First-principles data

InAgTeS (Cc, No. 9) by HSE06 hybrid DFT → volume 29.1 Å³/atom
rock-salt GaN by r2SCANh → volume 9.3 Å³/atom; vs observed: GaN (P63mc): volume 11.52 Å³/atom (diffraction)
Ca2Ga2O5 (Ima2) by HSE06 hybrid DFT → computed band gap 4.03 eV
Ba3Hg2O (Cmcm) by r2SCAN+rVV10 → density 6.77 g/cm³, energy above competing phases 75 meV/atom, cohesive energy 3.11 eV/atom, states at Fermi level 0.62 per eV per atom
BeZnSe₂ (I4̄2d, No. 122) by r2SCAN+rVV10, without spin-orbit coupling, at 300 K → density-of-states mass of the electrons 0.42 mₑ, density-of-states mass of the holes 1.34 mₑ
SnPd₆Sb (P4/mmm, No. 123) by r2SCAN meta-GGA → shear modulus 53 GPa, Young's modulus 144 GPa
(0001)-oriented GaCuMn surface (P6₃/mmc, No. 194) by r2SCAN meta-GGA → surface energy 1.49 J/m2
CsIOF₄ (Pnma, No. 62) by r2SCAN meta-GGA → formation energy -1.90 eV/atom
Mg2CdZnO4 (I-42m), (110) surface by r2SCAN+rVV10 → semilocal electron affinity 4.07 eV, semilocal ionisation energy 5.94 eV
ScBi₃O₆ (R3̄, No. 148), Mg in an interstitial position by r2SCAN, against HSE06's band edges → defect's donor level, below the conduction-band bottom 1.04 eV, defect's deepest level, from the nearer band edge 1.04 eV
Zn3In2Te6 (C2) by HSE06 hybrid DFT → computed band gap 1.61 eV
Ag2S (Cmcm), start: r²SCAN by G0W0@r2SCAN → least direct gap by G0W0 from r2SCAN 1.96 eV, excess of the least direct gap over the band gap by G0W0 from r2SCAN 0.02 eV; vs observed: Ag2S (P21/c): band gap 1.1 eV (approximate)
TaZr₇Hf₈O₃₂ (P1, No. 1) by r2SCAN meta-GGA → density 8.52 g/cm³, energy above competing phases 36 meV/atom, cohesive energy 7.63 eV/atom
Mo₂Pr₃N₆ (I4/mmm, No. 139) by r2SCAN meta-GGA → elongation of the equilibrium shape 1.13, flatness of the equilibrium shape 1, mean surface energy of the equilibrium shape 1.28 J/m², formation energy of a 5 nm particle -1.022 eV per atom, sphericity of the equilibrium shape 0.95
BiZr₃Te (P4/nmm, No. 129) by r2SCAN+rVV10 → density 7.94 g/cm³, energy above competing phases 142 meV/atom, cohesive energy 5.15 eV/atom, states at Fermi level 0.64 per eV per atom
MgSr₂BaSi₂O₈ (P3̄m1, No. 164) by r2SCAN+rVV10 → volume 12.9 Å³/atom
SrAg7Au8F32 (I422) by PBE0 → net magnetic moment 0.02 μB/atom
Ti₄FeCoS₈ (P1̄, No. 2) by r2SCAN meta-GGA → volume 16.7 Å³/atom
Al₂SbAs (I4̄2d, No. 122) by a fit to the RPA's screening (on r2SCAN's bands) → inverse range of the screening 1.15 Å⁻¹
CuZnGaSe3 (I-42d) by r2SCAN+rVV10 → formation energy -0.65 eV/atom
La6Ir3Sn (P21/m) by r2SCAN+rVV10 → computed band gap 0.00 eV
PbDy4Te3 (Cmmm) by r2SCAN meta-GGA → density 8.71 g/cm³, energy above competing phases 7 meV/atom, states at Fermi level 0.35 per eV per atom
InY₃O₆ (R3̄, No. 148) by the study of doping limits (r2SCAN, against HSE06's band edges) → n-type doping limit below the conduction-band bottom 0.86 eV, p-type doping limit above the valence-band top 0.68 eV, lower doping limit 0.68 eV
ZnY₆Ge₂S₁₄ (P3, No. 143) by r2SCAN meta-GGA → shear modulus 29 GPa, Young's modulus 76 GPa